Experiment gives TaTe2 (C2/m) a volume of 26.32 Å³/atom (diffraction). We ran rev-vdW-DF2 on tantalum telluride (TaTe<sub>2</sub>) (Cm) and found that its volume per atom is 26.7 Å³/atom.
When BrClCu<sub>2</sub>I<sub>4</sub> (Pm) is calculated with PBEsol, the volume per atom is 30.2 Å³/atom.
When Sc3ZnC (Cmcm) is calculated with r2SCAN+rVV10, the volume per atom is 17.9 Å³/atom.
When AlBPSb (P3m1) is calculated with PET-OMAD-S (machine-learned potential), the volume per atom is 19.2 Å³/atom.
When InTe (Fm-3m) is measured, the volume is 29.22 Å³/atom (diffraction). We ran rMS-RPBEl on indium telluride (InTe) (Pnnm) and found that its volume per atom is 30.0 Å³/atom.
When Cs2SnBr3ClI2 (Fmm2) is calculated with PBEsol, the volume per atom is 37.4 Å³/atom.
When Al<sub>10</sub>NbRu<sub>2</sub>TaTi<sub>2</sub> (I4/mmm) is calculated with PET-OMAD-S (machine-learned potential), the volume per atom is 15.1 Å³/atom.
We ran r²SCAN on the Zr-Co-Pd-Al compound Zr<sub>3</sub>Co<sub>2</sub>PdAl<sub>3</sub> (P-62m) and found that its volume per atom is 16.3 Å³/atom.
When GeSnTe<sub>4</sub> (I-4) is calculated with PET-MAD-S 1.6+D3(BJ) (machine-learned potential), the volume per atom is 35.0 Å³/atom.
When niobium ruthenium germanide (NbRu<sub>3</sub>Ge<sub>2</sub>) (P4/mmm) is calculated with MACE-MPA-0 (machine-learned potential), the volume per atom is 14.6 Å³/atom.
Experimentally, Cr3B4 (Immm) has a volume of 8.20 Å³/atom (diffraction). We ran MACE-MPA-0 (machine-learned potential) on Cr3B4 (Immm) and found that its volume per atom is 7.9 Å³/atom.
When the Co-Ni-Pt compound Co<sub>3</sub>NiPt<sub>4</sub> (P1) is calculated with EAM (force field), the volume per atom is 12.8 Å³/atom.
When BaGaAlSe4 (P4/nbm) is calculated with r²SCAN, the volume per atom is 29.3 Å³/atom.
When the Hf-Zr-Ag-Au compound Hf<sub>4</sub>Zr<sub>8</sub>Ag<sub>3</sub>Au (I4/mmm) is calculated with SevenNet-l3i5 (machine-learned potential), the volume per atom is 21.6 Å³/atom.
We ran PET-OMAD-S (machine-learned potential) on wurtzite-stannite Ag<sub>2</sub>GeS<sub>4</sub>Zn and found that its volume per atom is 20.8 Å³/atom.
We ran r²SCAN on Cd<sub>2</sub>Mg<sub>2</sub>S<sub>3</sub>Se<sub>2</sub>Zn (Cm) and found that its volume per atom is 24.3 Å³/atom.